DFT results

PET-OMat-S (machine-learned potential) run on CdCrF₄ (I4/mcm) finished: atomic volume = 13.4 Å3/atom
PET-OMat-S (machine-learned potential) run on ordered Cd₀.₅Mg₀.₅F₂ (Cmmm) finished: atomic volume = 13.7 Å3/atom
SevenNet-0 (machine-learned potential) run on Ni2In-type Co₂Ge, at 4.5 GPa finished: atomic volume = 11.3 Å3/atom
MACE-MPA-0 (machine-learned potential) run on PbTiO₂Se (P4/mmm) finished: atomic volume = 16.7 Å3/atom
optB88-vdW run on ordered Cd₀.₅Zn₀.₅Se₀.₅Te₀.₅ (R3m) finished: atomic volume = 30.0 Å3/atom
LDA run on ordered Hg₀.₅Cd₀.₅S₀.₇₅Se₀.₂₅ (P3m1) finished: atomic volume = 25.4 Å3/atom
MACE-MPA-0 (machine-learned potential) run on TaSi₇C₈ (R3m) finished: atomic volume = 11.0 Å3/atom
LDA run on CdHg2Zn5Te8 (Pm) finished: atomic volume = 29.3 Å3/atom
SevenNet-0 (machine-learned potential) run on HfPt₅ (F-43m) finished: atomic volume = 16.9 Å3/atom
PBEsol run on ordered NaTa₀.₅Nb₀.₅O₃ (R3) finished: atomic volume = 11.9 Å3/atom
r2SCAN run on TaLiS₂ (P6₃/mmc) finished: atomic volume = 18.7 Å3/atom
PBEsol run on rocksalt CdTe (Fm-3m) (remark: doubtful) finished: atomic volume = 26.8 Å3/atom; vs experimental value: CdTe (F-43m): volume 34.01 Å³/atom (diffraction)
PET-OMat-S (machine-learned potential) run on Mo₆PtAl (Pm-3), +1.6% biaxial strain in the (110) plane finished: atomic volume = 15.8 Å3/atom
r2SCAN run on SnSi₃CGe₃ (Pmm2), -1.2% biaxial strain in the (001) plane finished: atomic volume = 19.1 Å3/atom
SevenNet-0 (machine-learned potential) run on Ag₃Bi₂SbS₆ (P-3m1), at 1.5 GPa finished: atomic volume = 21.8 Å3/atom
r2SCAN run on L12 Pd₃Pt (Pm-3m) finished: atomic volume = 15.0 Å3/atom
rev-vdW-DF2 run on AlSb₂PTe₅ (P-3m1), P-3m1 order with 0% unlike pairs finished: atomic volume = 28.5 Å3/atom
optB88-vdW run on cubic Li₃Bi finished: atomic volume = 18.8 Å3/atom
PBE+D3(BJ) run on NaInCl₄ (R-3m), at 3 GPa finished: atomic volume = 22.3 Å3/atom
PBE+D3(BJ) run on chalcopyrite AgAlTe₂, +2.25% biaxial strain in the (001) plane finished: atomic volume = 30.8 Å3/atom; vs experimental value: unstrained AgAlTe2 (I-42d): volume 29.31 Å³/atom (diffraction)
PBE run on Sr₃ZrMoO₇ (I4mm) finished: atomic volume = 14.6 Å3/atom
PET-MAD-S 1.6 (machine-learned potential) run on WMoAgAl₅ (P4/mmm), +3.6% biaxial strain in the (100) plane finished: atomic volume = 15.8 Å3/atom
PBEsol run on ordered Sn₀.₂₅Si₀.₇₅ (P-4m2) finished: atomic volume = 23.2 Å3/atom
PBE+U run on MnWO4 (P2/c), spins ferromagnetic finished: atomic volume = 12.1 Å3/atom; vs experimental value: MnWO4 (P2/c): volume 11.50 Å³/atom (diffraction)
SevenNet-0 (machine-learned potential) run on ordered Mg₀.₂₅Zn₀.₇₅O (R3m) finished: atomic volume = 12.4 Å3/atom
PET-OMat-S (machine-learned potential) run on WVO4 (P21/c), -0.8% biaxial strain in the (010) plane finished: atomic volume = 11.5 Å3/atom
PBEsol run on Ti₃Nb₃Al₂C₄ (P-3m1) finished: atomic volume = 12.8 Å3/atom
rigid-ion Morse (force field) run on ordered ZnSn₀.₅Ge₀.₅O₃ (R3), -3% biaxial strain in the (10-10) plane finished: atomic volume = 9.8 Å3/atom
RPBE run on cubic RbPbI3 (Pm-3m) finished: atomic volume = 55.6 Å3/atom
PBEsol run on MnB₂ (P6/mmm), at 20 GPa finished: atomic volume = 6.9 Å3/atom; vs experimental value: MnB2 (P6/mmm) at ambient pressure: volume 7.93 Å³/atom (diffraction)
PBEsol run on RuIr (R-3m) finished: atomic volume = 13.7 Å3/atom
PET-OMat-S (machine-learned potential) run on YAl3N4 (P3m1) finished: atomic volume = 12.4 Å3/atom